Simulation summary

1. KAlGeO4 [I-4, tetragonal]: GGA-PBEsol bulk elastic modulus 51 GPa
2. SnSi3 [P-3m1]: HSE06 hybrid DFT cell volume per atom 23.4 Å^3/atom
3. Sr2MgI6 [C2/m, monoclinic]: GGA-PBEsol calculated direct band gap 3.054 eV
4. In2PbBr6 [R3, rhombohedral]: rVV10 cell volume per atom 35.5 Å^3/atom
5. La2PtAu [R3m, rhombohedral]: MS-PBEl average DOS within approximately ±0.2 eV of the Fermi level 0.584 states/eV per atom, average Fermi velocity 3.623 10⁵ m/s
6. CsRbHgGeSe4 [I-4, tetragonal]: GGA-PBEsol (remark: doubtful: the cell is unstable against strain in DFT) elastic stiffness coefficient c11 37.30 GPa, elastic stiffness coefficient c12 29.07 GPa, elastic stiffness coefficient c13 14.86 GPa, elastic stiffness coefficient c33 22.20 GPa, elastic stiffness coefficient c44 7.49 GPa
7. KLi2F3 [I4/mmm, tetragonal], on the lattice of RbLi2F3: DD-r2SCANH calculated bandgap energy 12.95 eV
8. AgCdBi [C2/m, monoclinic], on the lattice of AgZnBi: GGA-PBEsol average DOS within approximately ±0.2 eV of the Fermi level 0.221 states/eV per atom
9. Si (silicon) [Ia-3, cubic]: DFT-LDA cell volume per atom 17.6 Å^3/atom [experiment: volume 18.26 Å³/atom (diffraction)]
10. Ba2SrO3 [P-3m1, trigonal]: rigid-ion Morse (force field) Hill-averaged shear modulus GH 32.43 GPa, aggregate Young's modulus Y (VRH) 82.97 GPa, elastic stiffness coefficient c11 102.3 GPa, elastic stiffness coefficient c12 35.48 GPa, elastic stiffness coefficient c13 49.22 GPa, elastic stiffness coefficient c33 91.32 GPa
11. MgNb2Ni3 [P4/mmm], +0.8% biaxial strain in the (001) plane: HSEsol cell volume per atom 13.6 Å^3/atom
12. Ti2NbAl5 [Pmmm, orthorhombic]: DFT-LDA cell volume per atom 15.3 Å^3/atom
13. ordered Mn3In0.5Ga0.5C [Fm-3m, cubic], +1% uniaxial strain along [001]: HISS average DOS within approximately ±0.2 eV of the Fermi level 0.120 states/eV per atom, spin polarization around the Fermi energy 77.66 %, max. atomic spin moment ms 4.020 Bohr magnetons, strain energy 0.895 meV/atom, tension-positive uniaxial stress 1.864 GPa
14. Y4AgAl3 [I4/mmm, tetragonal]: r2SCAN meta-GGA cell volume per atom 23.8 Å^3/atom
15. Ba2ZnH6 [P-3m1]: r2SCAN meta-GGA static dielectric constant 15.5
16. FeNi2Ag [R-3m, rhombohedral]: DFT-LDA average DOS within approximately ±0.2 eV of the Fermi level 0.920 states/eV per atom, average Fermi velocity 3.520 10⁵ m/s, spin polarization around the Fermi energy -60.08 %, max. atomic spin moment ms 2.585 Bohr magnetons